DFT results

## magnesium yttrium nickel silicide MgYNi2Si2 (P-3m1, no. 164)
r2SCAN results
density of states within about 0.2 eV of the Fermi level: 0.476 states/eV per atom

## GeSiC3 (Cm, no. 8), neutral missing Ge atom (V_Ge) (site 1 of 2), supercell of 50 atoms
r2SCAN+SOC results
density of states within about 0.4 eV of the Fermi level: 0.112 states/eV per atom

## SiS2 (C2/c, no. 15)
BEEF-vdW results
volume: 27.7 Å³ per atom
expt.: SiS2 (I-42d): volume 21.34 Å³/atom (diffraction)

## Ti3W3Al2 intermetallic (R32, no. 155), (10-10) face, 10.2-Å-thick slab
HSE06 results
work function: 3.98 eV

## AgZnGa intermetallic (P3m1, no. 156)
HSE06 results
remark: doubtful
density of states within about 0.4 eV of the Fermi level: 0.307 states/eV per atom

## Ga3B2P3Sb2 (11-20) (R3m, no. 160), 3.8-Å-thick slab
LDA results
ionization potential: 5.33 eV

## FeSb2O6 (100) (P4_2/mnm, no. 136), 4.7-Å-thick slab
PBEsol results
calculated band gap: 0.00 eV

## Mg4W3TeO16 (C2)
r2SCAN results
energy of mixing from MgWO4 and MgTeO4 in the P2/c structure: -5.799 meV/atom

## Sc6Ru4Ir intermetallic (Imm2, no. 44)
PBEsol results
longitudinal speed of sound in a polycrystal: 5.026 km/s
transverse speed of sound in a polycrystal: 2.417 km/s
elastic Debye temperature: 313.2 K

## BaCa3Rh8In4 (R-3m)
SevenNet-l3i5 (machine-learned potential) results
elastic constant C44: 11.22 GPa
highest zone-centre vibration of the computed cell: 227.2 cm⁻¹
energy of mixing from BaRh2In and CaRh2In in the R-3m structure: 14.06 meV/atom
Poisson's ratio (Hill average): 0.343
longitudinal speed of sound in a polycrystal: 3.274 km/s
transverse speed of sound in a polycrystal: 1.599 km/s

## Y6Au5Sn intermetallic (Cmmm, no. 65)
PBEsol results
density of states within about 0.4 eV of the Fermi level: 0.720 states/eV per atom

## zirconium tin telluride ZrSnTe4 (Cmc2_1, no. 36), two-dimensional (2D) nanosheet, 2-layer stack
rev-vdW-DF2 results
mean electron mass: 0.37 electron masses

## strontium vanadium nickel arsenide SrVNiAs2 (I-4m2, no. 119), neutral missing vanadium atom (Va_V), 25-atom cell, μi = μi(pure element)
optPBE-vdW results
remark: doubtful: it includes the strain energy of another functional's geometry
defect formation energy: 0.44 eV

## cobalt silicide Co3Si (Cmcm, no. 63), (001) face, 3.6-Å-thick slab
r2SCAN results
mean distance to the nearest neighbour: 2.388 Å
distance between the film's outermost nuclei: 1.971 Å
shortest distance between two atoms: 2.384 Å

## IrCoAl2 intermetallic (P4/mmm, no. 123)
PBEsol+DMFT results
largest lasting moment of a d shell in the paramagnet: 0.239 μB
largest instantaneous moment of a d shell: 1.346 μB
mass enhancement of the quasiparticles: 1.503

## Al3InAs2Sb2 (11-20) (P3m1, no. 156), 8.5-Å-thick slab
PBEsol results
electron affinity: 3.89 eV

## Zr4Te3Se (Pm, no. 6)
HSE06 results
volume: 23.3 Å³ per atom

## HfTe4 (P4/mcc), (110) surface, 9.2 Å film
WC results
electron affinity: 4.58 eV

## hafnium tantalum aluminum carbide HfTa2AlC2 (P6_3/mmc, no. 194)
HSE06 results
bulk modulus: 220 GPa

## low quartz (SiO2)
non-SCC DFTB (tight binding) results
volume: 12.3 Å³ per atom
expt.: volume 12.58 Å³/atom (diffraction)

## cobalt gold nitride Co3AuN (Pm-3m, no. 221)
HSE06 results
remark: doubtful: the cells may be in different spin or electronic states, so their differences needn't come from the stated change
largest spin moment on one atom: 1.931 μB

## gold gallium selenide AuGaSe2 (P4_2/m, no. 84), neutral missing Ga atom (V_Ga), supercell of 32 atoms
PBEsol results
net spin moment of the cell: 1 μB
largest spin moment on one atom: 0.175 μB

## strontium calcium zinc oxide SrCa2ZnO4 (Cmcm, no. 63), Ga at the Zn position (Ga_Zn), dopant: Ga, 25%
HSE06 results
calculated widest gap near the Fermi level: 4.093 eV
calculated gap between filled and empty levels: 0.000 eV

## Y2Hf3Zn2 intermetallic (R3m, no. 160), Ga at the Zn position (Ga_Zn) (next to 4 Hf, 4 Y and 3 Zn), on 1 of 8 sublattice sites
r2SCAN results
lattice constant a: 4.967 Å
lattice constant c: 22.01 Å
mean distance from the doped site to its 11 nearest neighbours: 3.116 Å
change in volume per atom: 0.118 %

## PdAu7Ag4 intermetallic (P-1, no. 2), neutral missing Au atom (V_Au) (site 2 of 4), supercell of 24 atoms
r2SCAN results
mean outward shift of the defect site's first shell of neighbours: -0.038 Å
largest shift of a host atom: 0.075 Å

## strontium cobalt platinum nitride Sr2CoPtN (P4/mmm, no. 123)
r2SCAN results
density of states within about 0.4 eV of the Fermi level: 0.429 states/eV per atom

## AsTe2 (10-11) (P-3m1, no. 164), 15.0-Å-thick slab
HSE06 results
remark: doubtful
density of states within about 0.2 eV of the Fermi level: 0.371 states/eV per atom

## CdSnAsSb (I212121)
r2SCAN+D3(BJ) results
energy of formation: -0.10 eV per atom

## vanadium silver oxide V2AgO6 (P-1, no. 2), (100) face, 10.4-Å-thick slab
PBEsol results
work function: 6.61 eV

## vanadium tungsten molybdenum silicide VW2MoSi8 (P4/mmm, no. 123), neutral Si-on-Mo antisite (Si_Mo), supercell of 48 atoms
OFR2 results
density of states within about 0.4 eV of the Fermi level: 0.262 states/eV per atom

## scandium bismuth selenide Sc2BiSe (C2/m, no. 12)
r2SCAN+D3(BJ)+SOC results
volume: 23.0 Å³ per atom

## Hf2SSe3 (P2_1/m, no. 11)
r2SCAN+D3(BJ) results
lattice constant a: 6.157 Å
lattice constant b: 3.723 Å
lattice constant c: 12.88 Å
density: 7.044 g/cm³
mean distance to the nearest neighbour: 2.599 Å
β of the conventional cell: 90.27 °